| Compound | Symmetry | Case | Theory | Remark | Highest phonon wavenumber at q = 0 (without LO–TO splitting) [1/cm] | measured |
|---|---|---|---|---|---|---|
| HfMo4 | R-3m | - | HISS | without LO-TO splitting | 255 | - |
| Ti4Co3Cu | Pmmm | +3% shear deformation between [100] and [010] | DFT (PBEsol) | without LO-TO splitting | 307 | - |
| HfNb2Mo | P4/mmm | +3% shear strain between [001] and [100] | PET-OMAD-S (machine-learned potential) | without LO-TO splitting | 213 | - |
| GaAl4N5 | Immm | at 9 gigapascals | DFT (PBEsol) | without LO-TO splitting | 798 | - |
| KAgTl2O2 | Cm | - | MACE-MPA-0 (machine-learned potential) | without LO-TO splitting | 352 | - |
| CaRuO4 | I41/a | - | SevenNet-0 (machine-learned potential) | without LO-TO splitting | 781 | - |
| Nb3Si5As | C2 | fixed Nb3Ge5As cell | r2SCAN meta-GGA | without LO-TO splitting | 348 | - |
| LaPO4 | I41/a | - | DFT (PBEsol) | without LO-TO splitting | 983 | LaPO4 (P21/c): highest zone-centre phonon 1092 cm⁻¹ (powder, 295 K, infrared absorption) |
| SrCa2F6 | P-31m | +1.6% (0001) biaxial strain, out-of-plane dimension fixed | PET-OMat-S (machine-learned potential) | without LO-TO splitting | 356 | - |
| Mn4RhAu3 | I4/mmm | - | r2SCAN meta-GGA | not the ground state; doubtful: it relaxed to a cell whose proportions differ from the given one's by over 8%; without LO-TO splitting | 223 | - |
| LaBiO2Br2 | P4mm | - | DFT (PBEsol) | without LO-TO splitting | 447 | - |
| GeTe | R-3m | - | r2SCAN+rVV10 | without LO-TO splitting | 210 | GeTe (rhombohedral, R3m): highest zone-centre phonon 140 cm⁻¹ (A1 mode, Raman) |
| Zr2Ga | I4/mcm | - | PET-MAD-S 1.6 (machine-learned potential) | without LO-TO splitting | 219 | - |
| Zn2PBr | P-4m2 | - | DFT (PBEsol) | without LO-TO splitting | 397 | - |
| Sr3PbO4 | Amm2 | +4.5% (100) biaxial strain, out-of-plane dimension fixed | DFT (PBEsol) | without LO-TO splitting | 277 | - |
| GePb2Te3 | P-3m1 | at 6 gigapascals | DFT (PBEsol) | without LO-TO splitting | 161 | - |
| Rb3HCl2 | P-3m1 | - | PET-MAD-S 1.6+D3(BJ) (machine-learned potential) | without LO-TO splitting | 601 | - |
| SrCdF4 | I41/a | - | HSE06 hybrid DFT | without LO-TO splitting | 386 | - |
| Ni7PdSi4 | I-42m | - | PET-OMat-S (machine-learned potential) | without LO-TO splitting | 412 | - |
| In4NAs2Bi | P3m1 | - | PET-MAD-S 1.6 (machine-learned potential) | without LO-TO splitting | 489 | - |
| RuIrNiAl3 | P4mm | - | DFT (PBEsol) | without LO-TO splitting | 409 | - |
| SrAg2GaSn | I4mm | - | DFT (PBEsol) | without LO-TO splitting | 183 | - |
| TaPd2 | Immm | - | DFT-LDA | without LO-TO splitting | 218 | - |
| SrCaMgS3 | C2/c | fixed SrCaMgSe3 cell | DFT (PBEsol) | without LO-TO splitting | 251 | - |